When GaAlNAs (P3m1) (-3% biaxial strain in the (0001) plane) is calculated with revPBE+D3, the electronic density of states near the Fermi level (within about 0.2 eV) is 0.173 states/eV per atom. We ran LDA on trigonal AuSbCl2I2 (P3m1, no. 156) (external pressure of 3 GPa) and found that its electronic density of states near the Fermi level (within about 0.2 eV) is 0.469 states/eV per atom. We ran revTPSS on orthorhombic K2OsCl4Br2 (Imm2, no. 44) and found that its electronic density of states near the Fermi level (within about 0.2 eV) is 0.543 states/eV per atom, its spin polarization near the Fermi level is -99.90 % and its largest on-site spin moment is 1.450 μB. When hexagonal HgGaTe2 (P-6m2, no. 187) is calculated with r2SCAN+D3(BJ), the electronic density of states near the Fermi level (within about 0.2 eV) is 0.130 states/eV per atom. We ran PBEsol on monoclinic Au3Ag2In2Sn3 (C2/m, no. 12) and found that its electronic density of states near the Fermi level (within about 0.2 eV) is 0.365 states/eV per atom. We ran r2SCAN on tetragonal CoAgAl2 (P4/mmm, no. 123) and found that its electronic density of states near the Fermi level (within about 0.2 eV) is 0.230 states/eV per atom, its avg. Fermi velocity v_F is 8.628 10⁵ m/s, its spin polarization near the Fermi level is 18.08 % and its largest on-site spin moment is 0.776 μB. We ran PBE on tetragonal MnCo3 (P4/mmm, no. 123) (-2% equibiaxial strain in (001)) and found that its electronic density of states near the Fermi level (within about 0.2 eV) is 0.973 states/eV per atom, its avg. Fermi velocity v_F is 2.448 10⁵ m/s, its spin polarization near the Fermi level is -38.50 %, its largest on-site spin moment is 3.154 μB, its strain-induced change in total energy is 5.030 meV per atom and its mean in-plane stress (negative in compression) is -3.603 GPa. Experiment gives unstrained Co0.75Mn0.25 (alloy, Fm-3m) an ordered moment of 0.6 μB (for Co, average moment). When AuAg2Sb (P3m1) is calculated with RPBE, the electronic density of states near the Fermi level (within about 0.2 eV) is 0.374 states/eV per atom. We ran PBEsol on hexagonal Ti6GaPb (P-6m2, no. 187) (+2% [11-20] uniaxial strain) (remark: doubtful) and found that its electronic density of states near the Fermi level (within about 0.2 eV) is 0.933 states/eV per atom. When rhombohedral Li3Zr2Ir3B (R3m, no. 160) (-1.5% [0001] uniaxial strain) is calculated with PBEsol, the electronic density of states near the Fermi level (within about 0.2 eV) is 0.580 states/eV per atom, the strain-induced change in total energy is 2.050 meV per atom and the stress along the uniaxial loading direction (positive for tension) is -2.906 GPa. When MgSc2C2 (P-3m1) is calculated with rSCAN, the electronic density of states near the Fermi level (within about 0.2 eV) is 0.046 states/eV per atom. When cubic AgGa (Pm-3m, no. 221) is calculated with WC, the electronic density of states near the Fermi level (within about 0.2 eV) is 0.365 states/eV per atom. When cubic BaSrCr2O6 (Fm-3m, no. 225) (+3% equibiaxial strain in (001)) is calculated with PBEsol, the electronic density of states near the Fermi level (within about 0.2 eV) is 0.726 states/eV per atom, the largest on-site spin moment is 1.623 μB, the strain-induced change in total energy is 17.95 meV per atom and the mean in-plane stress (negative in compression) is 8.175 GPa. When orthorhombic MnCoNi6 (Pmm2, no. 25) is calculated with PBEsol, the electronic density of states near the Fermi level (within about 0.2 eV) is 1.191 states/eV per atom, the spin polarization near the Fermi level is -55.44 % and the largest on-site spin moment is 3.028 μB. When trigonal CdHgAsCl (P3m1, no. 156) is calculated with PBE+D3(BJ), the electronic density of states near the Fermi level (within about 0.2 eV) is 0.142 states/eV per atom. When BaCr2Sb2S (P4/mmm) is calculated with PBE, the electronic density of states near the Fermi level (within about 0.2 eV) is 0.379 states/eV per atom, the spin polarization near the Fermi level is 49.79 % and the largest on-site spin moment is 3.305 μB.